Within DFT (PBE), cubic sodium tetraselenoantimonate is found to have a lattice constant a of 7.554 Å, a density of 3.903 g/cm³, a mean distance to the nearest neighbour of 2.738 Å, a shortest distance from Sb to its first shell of neighbours of 2.520 Å and a longest distance from Sb to its first shell of neighbours of 2.520 Å. When it is measured, a = 7.48 Å (powder XRD).
Mn₂BiAsO₆ (Cmc2₁) was studied in PBE+U, where its volume equals 14.2 Å³/atom.
sodium metaantimonate (P4/mbm) was studied in DFT (PBEsol), where its electron effective mass equals 0.36 m_e.
Within DFT (PBE), Mn₂AuZn (P4/mmm) (+0.75% [110] uniaxial strain) (remark: not the ground state) is found to have a mean transverse strain of -0.232 %.
Within r2SCAN meta-GGA, bismuth scandium oxide (I4/mcm) is found to have an electron effective mass of 0.32 m_e.
Within HSE06@PBE, antimonous chloride (R3̄) is found to have a calculated smallest direct gap of 4.368 eV.
elemental selenium (P3₁21) (biaxial ε_∥ = -2%, (0001) plane) was studied in HSE06 hybrid DFT, where its calculated band gap equals 0.89 eV. In experiments on unstrained Se (hexagonal, P3121), the band gap is 1.74 eV (300 K, direct).
ZrSSe (P3m1) was studied in PBE+D3(BJ), where its shear modulus (Hill average) equals 21.50 GPa, its Young's modulus (Hill average) equals 54.04 GPa, its elastic constant C11 equals 116.3 GPa, its elastic constant C12 equals 23.00 GPa and its elastic constant C13 equals 12.15 GPa.